Simulation summary

With PET-OMat-S (machine-learned potential), we obtain for CdHgS2 (space group P-4m2) a single-crystal elastic constant C44 of 25.61 GPa, a Poisson's ratio (Hill) of 0.348, a longitudinal acoustic velocity (polycrystalline average) of 3.548 km s⁻¹, a transverse elastic wave velocity in the polycrystal of 1.715 km s⁻¹ and a θ_D^el of 192.4 K. Calculations on RbGaF4 (space group I-4m2) (on the lattice of CsGaF4) with PET-MAD-S 1.6 (machine-learned potential) yield a single-crystal elastic constant C44 of 1.13 GPa and a Poisson's ratio (Hill) of 0.354. When MgSiO3 (R-3) is measured, the C44 is 106 GPa (ilmenite structure, 298 K), the Poisson's ratio is 0.24 (akimotoite), the longitudinal speed of sound is 10.11 km/s (ilmenite, 298 K, isotropic aggregate (VRH)), the transverse speed of sound is 5.89 km/s (akimotoite) and the Debye temperature is 943 K (ilmenite, 298 K, from elastic constants, from room-temperature elastic moduli). With rigid-ion Morse (force field), we obtain for akimotoite (MgSiO3) a single-crystal elastic constant C44 of 64.20 GPa, a Poisson's ratio (Hill) of 0.322, a longitudinal acoustic velocity (polycrystalline average) of 9.002 km s⁻¹, a transverse elastic wave velocity in the polycrystal of 4.617 km s⁻¹ and a θ_D^el of 733.3 K. With MACE-MPA-0 (machine-learned potential), we obtain for tetragonal CdCo2O3 (space group I-4m2, no. 119) (remark: not the ground state) a single-crystal elastic constant C44 of 24.50 GPa. With MACE-MPA-0 (machine-learned potential), we obtain for tetragonal Li4SrSe2I2 (space group P4/mmm, no. 123) a single-crystal elastic constant C44 of 7.49 GPa, a Poisson's ratio (Hill) of 0.309, a longitudinal acoustic velocity (polycrystalline average) of 3.329 km s⁻¹, a transverse elastic wave velocity in the polycrystal of 1.750 km s⁻¹ and a θ_D^el of 189.7 K. Calculations on tetragonal TiCoZn2 (space group P4/mmm, no. 123) with SevenNet-0 (machine-learned potential) yield a single-crystal elastic constant C44 of 98.98 GPa, a Poisson's ratio (Hill) of 0.353, a longitudinal acoustic velocity (polycrystalline average) of 5.275 km s⁻¹, a transverse elastic wave velocity in the polycrystal of 2.511 km s⁻¹ and a θ_D^el of 353.9 K. Calculations on SnSi4C5 (space group R3m) with PET-MAD-S 1.6 (machine-learned potential) yield a single-crystal elastic constant C44 of 121.8 GPa. With DFT (PBEsol), we obtain for WRu2Al (space group Fm-3m) a single-crystal elastic constant C44 of 127.7 GPa and a Poisson's ratio (Hill) of 0.404. With DFT (PBE), we obtain for cubic LiMg2Zn (space group Fm-3m, no. 225) (on the lattice of LiMg2Hg) a single-crystal elastic constant C44 of 38.41 GPa, a Poisson's ratio (Hill) of 0.173, a longitudinal acoustic velocity (polycrystalline average) of 4.898 km s⁻¹, a transverse elastic wave velocity in the polycrystal of 3.081 km s⁻¹ and a θ_D^el of 374.5 K. In the lab, InAs (F-43m) shows a Poisson's ratio of 0.282 (isotropic average of measured elastic constants), a longitudinal speed of sound of 4.28 km/s and a transverse speed of sound of 2.35 km/s. In the lab, InAs (sphalerite, F-43m) shows a Vickers hardness of 3.3 GPa and a Debye temperature of 249 K (0 K). With PW91, we obtain for 2H-InAs (remark: doubtful) a single-crystal elastic constant C44 of 19.92 GPa, a Poisson's ratio (Hill) of 0.295, an estimated Vickers hardness (empirical correlation) of 3.504 GPa, a longitudinal acoustic velocity (polycrystalline average) of 3.873 km s⁻¹, a transverse elastic wave velocity in the polycrystal of 2.088 km s⁻¹ and a θ_D^el of 224.3 K. With MACE-MPA-0 (machine-learned potential), we obtain for Ga2AlP2As (space group I-4m2) (on the lattice of In2AlP2As) a single-crystal elastic constant C44 of 40.35 GPa. With PET-OMat-S (machine-learned potential), we obtain for Zr5C2N3 (space group R-3m) a single-crystal elastic constant C44 of 155.3 GPa, a Poisson's ratio (Hill) of 0.240, a longitudinal acoustic velocity (polycrystalline average) of 7.806 km s⁻¹, a transverse elastic wave velocity in the polycrystal of 4.565 km s⁻¹ and a θ_D^el of 649.0 K. Calculations on trigonal In3GaTeSe3 (space group P3m1, no. 156) with PET-OMat-S+D3(BJ) (machine-learned potential) yield a single-crystal elastic constant C44 of 11.26 GPa. When GaSb (F-43m) is measured, the Knoop hardness is 4.5 GPa, the longitudinal speed of sound is 4.26 km/s (298 K), the transverse speed of sound is 2.52 km/s and the Debye temperature is 266 K. When GaSb (zincblende, F-43m) is measured, the Poisson's ratio is 0.31. Calculations on wurtzite GaSb (space group P63mc, no. 186) with DFT (PBE) (remark: doubtful) yield a single-crystal elastic constant C44 of 22.55 GPa, a Poisson's ratio (Hill) of 0.254, an estimated Vickers hardness (empirical correlation) of 4.086 GPa, a longitudinal acoustic velocity (polycrystalline average) of 3.933 km s⁻¹, a transverse elastic wave velocity in the polycrystal of 2.257 km s⁻¹ and a θ_D^el of 240.4 K. With MACE-MPA-0+D3(BJ) (machine-learned potential), we obtain for Ga2InAl2N5 (space group R3m) a single-crystal elastic constant C44 of 120.4 GPa, a Poisson's ratio (Hill) of 0.252, a longitudinal acoustic velocity (polycrystalline average) of 7.853 km s⁻¹, a transverse elastic wave velocity in the polycrystal of 4.521 km s⁻¹ and a θ_D^el of 703.4 K. Calculations on trigonal Zn2SeTe (space group P3m1, no. 156) with MACE-MPA-0 (machine-learned potential) yield a single-crystal elastic constant C44 of 18.30 GPa, a Poisson's ratio (Hill) of 0.306, a longitudinal acoustic velocity (polycrystalline average) of 3.847 km s⁻¹, a transverse elastic wave velocity in the polycrystal of 2.035 km s⁻¹ and a θ_D^el of 226.5 K. Calculations on trigonal Ga2AlP2Sb (space group P3m1, no. 156) with PET-OMat-S (machine-learned potential) yield a single-crystal elastic constant C44 of 32.22 GPa. Calculations on rhombohedral MgB2TiO6 (space group R-3, no. 148) with MACE-MPA-0 (machine-learned potential) yield a single-crystal elastic constant C44 of 61.94 GPa. Calculations on tetragonal MoGeSi (space group I4mm, no. 107) with PET-OMat-S (machine-learned potential) yield a single-crystal elastic constant C44 of 146.4 GPa. Calculations on rhombohedral V2MnCoSb2 (space group R3m, no. 160) with MACE-MPA-0 (machine-learned potential) yield a single-crystal elastic constant C44 of 61.31 GPa. Calculations on KAgBr2 (space group P-3m1) with PET-MAD-S 1.6 (machine-learned potential) yield a single-crystal elastic constant C44 of 9.23 GPa. Calculations on trigonal In4PAs3 (space group P3m1, no. 156) with DFT-LDA (remark: doubtful) yield a single-crystal elastic constant C44 of 22.57 GPa, a Poisson's ratio (Hill) of 0.322, an estimated Vickers hardness (empirical correlation) of 3.777 GPa, a longitudinal acoustic velocity (polycrystalline average) of 4.157 km s⁻¹, a transverse elastic wave velocity in the polycrystal of 2.131 km s⁻¹ and a θ_D^el of 237.0 K. Calculations on tetragonal SnCdSeTe (space group P4/mmm, no. 123) with PET-MAD-S 1.6 (machine-learned potential) yield a single-crystal elastic constant C44 of 17.55 GPa, a Poisson's ratio (Hill) of 0.282, a longitudinal acoustic velocity (polycrystalline average) of 3.597 km s⁻¹, a transverse elastic wave velocity in the polycrystal of 1.982 km s⁻¹ and a θ_D^el of 217.5 K. With optB88-vdW, we obtain for Zn2AsBr (space group R3m) (remark: doubtful) a single-crystal elastic constant C44 of 7.90 GPa, a Poisson's ratio (Hill) of 0.381, a longitudinal acoustic velocity (polycrystalline average) of 3.317 km s⁻¹, a transverse elastic wave velocity in the polycrystal of 1.456 km s⁻¹ and a θ_D^el of 164.7 K.